First-principles data

When AlWNb [I4mm, #107] is calculated with SOGGA, the resistivity–mean free path product in the basal plane is 19.66 10⁻¹⁶ Ω m² and the c-axis resistivity scaling figure of merit (ρ_0λ) is 13.43 10⁻¹⁶ Ω m².
When AuAgBa2O4 [C2/m, #12] (sheared by +1.12% between the [100] and [001] axes) is calculated with DFT (PBEsol), the E_strained − E_unstrained is 0.237 meV atom⁻¹ and the tangential stress is 0.388 GPa.
We ran DFT (PBEsol) on ZnZrSc2 [P4/mmm, #123] (remark: without LO-TO splitting) and found that its highest Γ-point phonon frequency is 207 cm^-1.
We ran PET-OMat-S (machine-learned potential) on Tl3PS3 [R3m, #160] and found that its Hill shear modulus is 4.62 GPa, its aggregate Young's modulus Y (VRH) is 12.48 GPa, its C11 is 21.15 GPa, its C12 is 9.79 GPa, its C13 is 10.01 GPa and its C33 is 23.77 GPa.
We ran DFT (r2SCAN) on YHfNO2 [I212121] and found that its ⟨ε_∞⟩ is 5.401 and its n_∞ (orientational average) is 2.324.
We ran DD-r2SCANH on Al2Ag2Se3Te [C2, #5] and found that its calculated E_gap is 2.58 eV.
When lanthanum scandate [P-6m2, #187] is calculated with DFT (PBEsol) (remark: without LO-TO splitting), the highest Γ-point phonon frequency is 648 cm^-1.
When CuAg2SbTe4 [I-42m, #121] is calculated with PET-OMat-S (machine-learned potential) (remark: without LO-TO splitting), the highest Γ-point phonon frequency is 162 cm^-1.
In experiments on unstrained CaTe (Fm-3m), the optical gap is 4.1 eV. When rock-salt CaTe [Fm-3m] (+3% biaxial strain in the (110) plane) is calculated with hybrid DFT (HSE06), the calculated E_gap is 2.29 eV.
We ran mTASK on SnSrBaTe3 [C2/m, #12] and found that its electron effective mass is 0.37 m0.
When Mg4SSe3 [R3m, #160] is calculated with DFT (r2SCAN) (remark: without LO-TO splitting), the highest Γ-point phonon frequency is 372 cm^-1.
When BaYTe2 [R-3m] is calculated with HISS+SOC, the density of states within about 0.2 eV of the Fermi energy is 0.407 states/eV per atom and the mean Fermi velocity ⟨v_F⟩ is 6.268 10⁵ m/s.
When KNaS [Pnma] (on the lattice of KCuS) is calculated with SCAN+rVV10, the calculated lowest direct band-gap energy E_dir is 2.100 eV.
We ran HSE06+BSE on ScSr2SbO6 [I4/m, #87] and found that its binding energy E_b of the lowest-energy direct exciton is 0.604 eV and its n at 589 nm including e–h interaction is 1.976.
We ran PBEsol+DMFT on Y2RuNi [P4/mmm] and found that its calculated E_gap is 0.00 eV.
We ran vdW-DF-C09 on ScSbO3 [R3m, #160] (in the unit cell of InSbO3) and found that its calculated E_gap is 2.94 eV.
When Li6As2O6SeS [R3, #146] is calculated with HISS+SOC, the atomic volume is 14.5 Å^3/atom.
We ran DFT (r2SCAN) on RhNi3Ta2 [R-3m, #166] and found that its atomic volume is 13.3 Å^3/atom.
We ran DFT (r2SCAN) on Zr3MoSTe7 [P3m1, #156] (remark: doubtful: it includes the strain energy of another functional's geometry) and found that its formation energy per atom is -0.89 eV per atom.
We ran PET-MAD-S 1.6 (machine-learned potential) on Pb5SSe4 [C2/m] and found that its atomic volume is 29.0 Å^3/atom.
When ZrVC [Cmmm] (on the lattice of TiVC) is calculated with hybrid DFT (HSE06), the calculated E_gap is 0.00 eV.
When Ca2Pd3In [R-3m] is calculated with hybrid DFT (HSE06), the density of states within about 0.2 eV of the Fermi energy is 0.376 states/eV per atom, the Hill shear modulus is 33.44 GPa, the aggregate Young's modulus Y (VRH) is 88.10 GPa, the C11 is 127.4 GPa, the C12 is 41.71 GPa and the C13 is 57.76 GPa.
When ZnLuGaSe2STe [P1] is calculated with DFT (r2SCAN) (remark: without LO-TO splitting), the highest Γ-point phonon frequency is 322 cm^-1.
When Ga3InP2Sb2 [P3m1, #156] ((0001)-plane biaxial strain: +3%, cell clamped out of plane) is calculated with DFT (r2SCAN), the density of states within about 0.2 eV of the Fermi energy is 0.037 states/eV per atom, the E_strained − E_unstrained is 20.85 meV atom⁻¹ and the mean in-plane stress σ_∥ (positive = tensile) is 4.011 GPa.